Compound & Symmetry & System & Theory & Remark & Net magnetic moment [μB per atom] & lab value \\
\hline
FeHf$_{2}$NbO$_{8}$ & Cmm2 & - & PBE & - & 0.42 & - \\
MnAu$_{2}$ & I4/mmm & -1.5% biaxial strain in the (001) plane & revPBE & - & 1.34 & unstrained MnAu2 (I4/mmm): saturation moment per atom = 1.16 μB (in a saturating field, field-induced ferromagnetic state, above 20 kOe) \\
MnCu2Al Heusler alloy & Fm-3m & - & PBEsol & - & 0.86 & saturation moment per atom = 1 μB (L2_1 (Heusler), approximate, per Mn atom, fully ordered, extrapolated to 0 K) \\
RbCuMnS$_{2}$ & I$\bar{4}$m2 & -1% biaxial strain in the (100) plane & PBEsol & - & 0.00 & - \\
MnNiAl$_{2}$ & P4/mmm & - & PW91 & - & 0.54 & Ni0.5Mn0.5Al (alloy, Pm-3m): saturation moment per atom = 0.385 μB (4 K, vibrating sample magnetometry) \\
Ba$_{2}$MnMoO$_{6}$ & Fm$\bar{3}$m & at 4 GPa & HSE06 & - & 0.50 & - \\
CaMnO2 & C2/m & -0.8% biaxial strain in the (001) plane & PBE & - & 0.00 & - \\
NiPS$_{3}$ (nickel phosphorus trisulfide) & - & 2D form & PBE & not the ground state & 0.40 & - \\
Sr$_{2}$ZrVO$_{6}$ & P4/mmm & +1.5% biaxial strain in the (001) plane & WC & - & 0.10 & - \\
NaNiRhF$_{6}$ & P4$_{2}$nm & - & PBE+U & - & 0.22 & - \\
B2 CoFe & Pm$\bar{3}$m & - & PBEsol & - & 2.22 & saturation moment per atom = 2.5 μB (0 K) \\
Eu$_{3}$In$_{2}$O$_{5}$F$_{2}$ & I4/mmm & on the lattice of Ba3In2O5F2 & HSE03 & - & 1.74 & - \\